Simulation summary

Within DFT (PBE), Si2GeO6 (space group C222) (-1% biaxial strain in the (001) plane) is found to have an electron effective mass of 0.54 m_0. Within PET-MAD-S 1.6 (machine-learned potential), W2GeSi3 (space group Cm, monoclinic) (uniaxially strained by +1% along [001]) is found to have a volume per atom of 14 Å3/atom. Within BLYP, AlGaN2 (space group P3m1, trigonal) (ε_biax = -3% in the (11-20) plane) is found to have a strain energy per atom of 24.28 meV/atom and a mean biaxial stress (tension positive) of -11.33 GPa. NiAs-type AlAs (space group P63/mmc) was studied in BLYP (remark: without LO-TO splitting), where its highest Γ-point phonon frequency equals 352 1/cm. As measured, AlAs (zinc blende, F-43m) has a highest zone-centre phonon of 363 cm⁻¹ (Raman). Within rigid-ion Morse (force field), MnZnTi2O6 (space group R3, rhombohedral) (under +2.25% shear between [1-100] and [11-20]) is found to have a strain energy per atom of 1.611 meV/atom and a τ_shear of 2.129 GPa. Within MACE-MPA-0 (machine-learned potential), VHfCN (space group R3m, rhombohedral) (remark: without LO-TO splitting) is found to have a highest Γ-point phonon frequency of 559 1/cm. Within DFT (PBEsol), BAl2N3 (space group P63mc, hexagonal) is found to have a volume per atom of 9 Å3/atom. Within DFT (PBEsol), Mo4Se7Te (space group Cm, monoclinic) is found to have a mass density of 6.742 g/cm^3, a mean nearest-neighbour distance of 2.537 angstrom, a unit cell dimension a of 11.97 angstrom, a length of lattice vector b of 6.490 angstrom, a c lattice constant of 8.969 angstrom and a lattice parameter β (conventional cell) of 131.2 degrees. BaCaSn2O6 (space group P4/mmm, tetragonal) was studied in MACE-MPA-0 (machine-learned potential) (remark: without LO-TO splitting), where its highest Γ-point phonon frequency equals 746 1/cm. Within r2SCAN meta-GGA, Ta2NbWMo2 (space group Cmm2) is found to have a density of states N(E) averaged over approximately E_F ± 0.2 eV of 0.683 states/eV per atom. Zn2SSe (space group P3m1) (P3m1 order with 25% unlike pairs) was studied in DFT (PBE), where its formation enthalpy equals -0.7 eV per atom. Within EAM (force field), B2 TiCo (space group Pm-3m) is found to have a Voigt–Reuss–Hill shear modulus of 30.00 GPa, a Young's modulus (Voigt–Reuss–Hill average) of 83.52 GPa, a single-crystal elastic constant C11 of 132.6 GPa, a single-crystal elastic constant C12 of 127.3 GPa, a single-crystal elastic constant C44 of 87.67 GPa and a Poisson's ratio from the Hill-averaged bulk and shear moduli of 0.392. Measurements on TiCo (Pm-3m) find a shear modulus of 54 GPa, a Young's modulus of 143 GPa, a C11 of 203 GPa (rectangular parallelepiped resonance), a C12 of 129 GPa (rectangular parallelepiped resonance) and a C44 of 68 GPa (rectangular parallelepiped resonance). Cs2BiSbTe4 (space group C2/m, monoclinic) was studied in r2SCAN meta-GGA, where its electron effective mass equals 0.17 m_0. SrSiS2F2 (space group Pmn21, orthorhombic) was studied in rev-vdW-DF2, where its formation enthalpy equals -2.1 eV per atom. Within DFT (PBE), Fe2Pt3Ni (space group P2/m, monoclinic) (under +3% shear between [001] and [010]) is found to have a calculated band gap E_g of 0.0 eV. Ni3Au (space group Imm2, orthorhombic) was studied in DFT (PBEsol), where its calculated band gap E_g equals 0.0 eV. Heusler Rh2MnSn (space group Fm-3m) was studied in DFT (PBEsol), where its density of states N(E) averaged over approximately E_F ± 0.2 eV equals 0.494 states/eV per atom, its mean carrier speed at the Fermi energy equals 4.147 10⁵ m/s, its spin polarisation in the vicinity of the Fermi level equals 8.17 % and its highest spin moment of any atom equals 3.743 μ_B. Within MACE-MPA-0 (machine-learned potential), Zr2VRu3Si3 (space group Amm2, orthorhombic) (ε_biax = +1.2% in the (001) plane) is found to have a volume per atom of 15 Å3/atom. Pb4SnS3Te2 (space group I4mm, tetragonal) (uniaxially strained by -2% along [110]) was studied in DFT-LDA, where its unit cell dimension a equals 4.258 angstrom, its c lattice constant equals 30.32 angstrom, its mass density equals 7.848 g/cm^3, its mean nearest-neighbour distance equals 2.869 angstrom, its shortest Pb–neighbor distance in the first coordination shell equals 2.813 angstrom and its longest Pb–neighbour distance in the first coordination sphere equals 3.446 angstrom. Within optB88-vdW, PbS (space group F-43m) is found to have a calculated direct band gap of 1.213 eV. In experiments on PbS (rocksalt, Fm-3m), the smallest direct gap is 0.41 eV (300 K, direct). Within r2SCAN meta-GGA, NbP (space group I41md, tetragonal) (uniaxially strained by +0.8% along [110]) is found to have a calculated band gap E_g of 0.0 eV. Experiment gives unstrained NbP (I41md) a band gap of 0 eV (a metal, no gap). Within DFT (PBEsol), In2O3 (space group R-3) (+5.4% shear strain between [0001] and [11-20]) is found to have an electron effective mass of 0.18 m_0. In experiments on unstrained In2O3 (Ia-3), the electron mass is 0.3 m_e (crystalline). GaNbC2 (space group P63mc, hexagonal) was studied in SevenNet-l3i5 (machine-learned potential), where its single-crystal elastic constant C44 equals 62.06 GPa. Within GLLB-SC, zinc-blende CdS is found to have an electron effective mass of 0.17 m_0. Measurements on CdS (phase not stated) find an electron mass of 0.2 m_e (isotropic).